DFT results

Crystal, Space group, Case, Method, Result, experimental value
rhombohedral FeAuF6, R32, -, r2SCAN+rVV10, ρ_calc 5.40 g/cm³; decomposition energy (negative if stable) 77 meV per atom; cohesive energy Ec 3.58 eV/atom, -
Cu3CdO4, Pm-3n, -, r2SCAN+U, ρ_calc 7.13 g/cm³; decomposition energy (negative if stable) 58 meV per atom, -
monoclinic Sr2ZnSiS5, P2_1/c, -, DFT (r2SCAN), ρ_calc 3.34 g/cm³; decomposition energy (negative if stable) 91 meV per atom; cohesive energy Ec 4.27 eV/atom, -
orthorhombic Cs2Mn3S4, Ibam, (123) slab, DFT (r2SCAN), E_surf 0.40 J/m², -
AgCo2InTe6, P21, -, r2SCAN+rVV10, average volume per atom 26.6 A^3/atom, -
orthorhombic NaTiHg, Pbcm, -, DFT (r2SCAN), average volume per atom 22.4 A^3/atom, -
orthorhombic FrRbRaSrBi2, Pmc2_1, (010) slab, DFT (r2SCAN), E_surf 0.29 J/m², -
tetragonal SrMg4, P4/nmm, non-spin-polarized, DFT (r2SCAN), heat of formation -0.03 eV/atom, -
orthorhombic SrScRhS4, Pnma, -, DFT (r2SCAN), average volume per atom 20.0 A^3/atom, -
orthorhombic Ta19Ir18Cu3, Pmm2, -, DFT (r2SCAN), heat of formation -0.54 eV/atom, -
MgSiO3, P-1, -, DFT (r2SCAN), heat of formation -2.94 eV/atom, "MgSiO3 (Pbca): formation enthalpy = -1546 kJ/mol (298.15 K, critical evaluation of calorimetric and phase-equilibrium data)"
trigonal Pd2Tl2Sn, P-3m1, non-spin-polarized, r2SCAN+rVV10, heat of formation -0.23 eV/atom, -